1. PtI2 (C2/m): r2SCAN+rVV10 calculated Eg^dir 1.23 eV
2. RbZn4As3 (P63/mmc): hybrid DFT (HSE06) calculated Eg^dir 0.68 eV; vs experiment: RbZn4As3 (P4/mmm): band gap 0.58 eV (polycrystal, Arrhenius fit of intrinsic resistivity above 595 K)